a (10$\bar{1}$0)-oriented MgPd$_3$Cu$_2$ surface [No. 164] (film thickness 3.7 Å) was studied in DFT (LDA) (remark: doubtful: the k-mesh, or the interpolation on it, may be too coarse), where its electron work function equals 4.8 eV.

Within MS2, MgTa2Se4 [Pnnm] is found to have a conduction-band effective mass of 0.54 m_e.

Within M06-2X, Ba$_2$ZnS$_3$ [No. 62] is found to have a calculated largest energy gap near the Fermi level of 4.985 eV and a calculated energy of the lowest unoccupied state relative to the highest occupied state of 4.985 eV. In experiments on it, the band gap is 3.18 eV (powder, optical absorption spectrum).

The (11-20) surface of Cd3Hg2S2Te3 [R3m] (4.4 Å film) was studied in HISS, where its electron affinity χ equals 3.4 eV.